First-principles data

* FePtCoNi5 in P4/mmm, #123: r2SCAN meta-GGA formation energy -0.09 eV/atom
* MgSiO3 in C2/m: r2SCAN meta-GGA aggregate shear-wave velocity VS 5.304 km s⁻¹, Debye temperature from elastic wave velocities 813.7 K [measured: MgSiO3 (enstatite, Pbca): Debye temperature = 734 K (298 K, from elastic constants); MgSiO3 (perovskite, Pnma): transverse speed of sound = 6.57 km/s (298 K, Brillouin scattering)]
* Hf4PtCo in P4/mmm, #123: MACE-MPA-0 (machine-learned potential) volume 18.7 Å3/atom
* A15 Nb3Os in Pm-3n, #223: PET-OMAD-S (machine-learned potential) (remark: without LO-TO splitting) maximum zone-center phonon frequency (no LO-TO splitting) 288 cm⁻¹
* ordered Ge0.3Si0.7 in Imm2, #44: TASK calculated min. direct gap 0.854 eV
* Sc2TiO5 in Cmc21, #36: r2SCAN+rVV10 formation energy -3.60 eV/atom
* V4CrMo5 in Amm2, #38: DFT-LDA (remark: doubtful: it includes the strain energy of another functional's geometry) excess enthalpy over a mechanical mixture of I4/mmm V2Cr3 and I4/mmm V2Mo3 21.88 meV per atom
* B2 ScZn in Pm-3m: GGA-PBEsol ρ(300 K) 24.0 μΩ·cm
* LuWO4 in P2/c, #13, under 20 GPa pressure: BEEF-vdW volume 11.0 Å3/atom
* Cr6PdPtN2 in Fm-3m, #225, [001], [110] shear strain component = +2.25%: GGA-PBEsol (remark: doubtful) lowest ω_opt(Γ) (< 0 if imaginary) 74.28 cm⁻¹
* BaCoRhGe2 in I-4m2: GGA-PBEsol C33 70.41 GPa, C44 54.08 GPa, unscreened plasma energy averaged over polarisation directions 2.972 eV, in-plane Drude plasma frequency 2.520 eV, ħω_p,c 3.714 eV, (ρλ)_avg over directions 28.03 10⁻¹⁶ Ω m²
* Cs2PtCl6 in Fm-3m: mBEEF calculated min. direct gap 2.488 eV [measured: optical gap = 2.16 eV (powder)]
* ordered W0.5Mo0.5S2 in P-6m2, #187, +4.5% biaxial strain parallel to (0001), zero out-of-plane strain: vdW-DF-cx E(ε) − E(0) 59.13 meV per atom, mean in-plane stress (negative in compression) 11.14 GPa
* ordered MgMnSe0.5Te1.5 in P-4m2, #115: HSE06 hybrid DFT (remark: not the ground state) total magnetic moment per atom 1.25 Bohr magnetons per atom
* Cs2Ag2ZrS4 in C222, #21: GGA-PBEsol calculated band gap 2.13 eV
* ordered Sc0.5In0.5N in P4/nmm, #129: GGA-PBEsol volume 11.8 Å3/atom
* delta′-niobium nitride in P63/mmc, #194, under 5 GPa pressure: r2SCAN meta-GGA volume change -1.438 %
* AgCuAl2Te4 in I-4, #82, +3% biaxial strain parallel to (100), zero out-of-plane strain: r2SCAN meta-GGA (remark: doubtful) low-frequency dielectric constant 10.5
* dimanganese nitride (Mn2N) in P63/mmc, #194, under 4 GPa pressure: GGA-PBEsol (remark: without LO-TO splitting) maximum zone-center phonon frequency (no LO-TO splitting) 621 cm⁻¹
* lanthanum scandate (LaScO3) in P21/m, #11: GGA-PBEsol Debye temperature from elastic wave velocities 410.9 K
* MoPd3 in I4/mmm, #139: HSE06 hybrid DFT average DOS within approximately ±0.2 eV of the Fermi level 0.523 states/eV per atom, ⟨vF⟩ 5.435 10⁵ m/s, Voigt–Reuss–Hill shear modulus 98.50 GPa, Hill-averaged Young's modulus 259.3 GPa, C11 322.3 GPa, C12 212.8 GPa
* PbN3Cl in P21/m, #11: r2SCAN meta-GGA calculated min. direct gap 3.281 eV
* TiSnS3Se in Pm, #6, under 8 GPa pressure: r2SCAN+D3(BJ) (remark: without LO-TO splitting) maximum zone-center phonon frequency (no LO-TO splitting) 377 cm⁻¹
* LiNbIrTl in F-43m, #216: BEEF-vdW formation energy -0.10 eV/atom